Calculated properties

α-quartz GeO2 (space group P3121), +3% biaxial strain in the (0001) plane, other dimensions held; r²SCAN; static dielectric constant κ 5.8 [observed: unstrained GeO2 (P42/mnm): static permittivity = 14.5 (single crystal, in the basal plane, infrared reflectance)]
Li2CdSnS4 (space group I-42m), -3% biaxial strain in the (001) plane; GGA-PBEsol; static dielectric constant κ 8.2
ordered CdS0.6Te0.4 (space group #5); GGA-PBEsol (remark: doubtful); static dielectric constant κ 11.3
Cd2AlAsN4 (space group #31); r²SCAN (remark: doubtful); static dielectric constant κ 10.8
ordered Mg0.25Cd0.5Hg0.25S0.5Se0.5 (space group #6); GGA-PBEsol (remark: doubtful); static dielectric constant κ 11.8
ordered Cs1.5Rb0.5CuP (space group #6), biaxially strained by -2.4% in the (100) plane; r²SCAN (remark: doubtful); static dielectric constant κ 12.1
SrPbSeO6 (space group #149), in the unit cell of SrPbTeO6; r²SCAN; static dielectric constant κ 13.8
SiC2N4 (space group #224), external pressure of 4 GPa; r²SCAN; static dielectric constant κ 4.5
ScZnRhO4 (space group #74), biaxially strained by +1.5% in the (100) plane; GGA-PBEsol (remark: doubtful); static dielectric constant κ 16.0
ordered Cs0.5Rb0.5YSe2 (space group #187); GGA-PBEsol; static dielectric constant κ 12.4
alpha-boron (space group #166), biaxially strained by +1.2% in the (0001) plane; r²SCAN; static dielectric constant κ 9.2 [observed: unstrained B (β-B, R-3m): static permittivity = 13 (at 0.5 MHz)]
Sc2YGaN4 (space group #160); r²SCAN; static dielectric constant κ 49.9
K2TlVSe4 (space group I-42m); GGA-PBEsol (remark: doubtful); static dielectric constant κ 14.5
barium aluminum tantalate (Ba2AlTaO6) (space group #123); GGA-PBEsol (remark: doubtful); static dielectric constant κ 37.2
Cs2MoO2S2 (space group #15), biaxially strained by -1.2% in the (001) plane; r²SCAN; static dielectric constant κ 6.0
diamond (carbon), shear strain of +2.25% between the [001] and [110] directions; r²SCAN; static dielectric constant κ 5.8 [observed: unstrained C (diamond, Fd-3m): static permittivity = 5.5 (298 K)]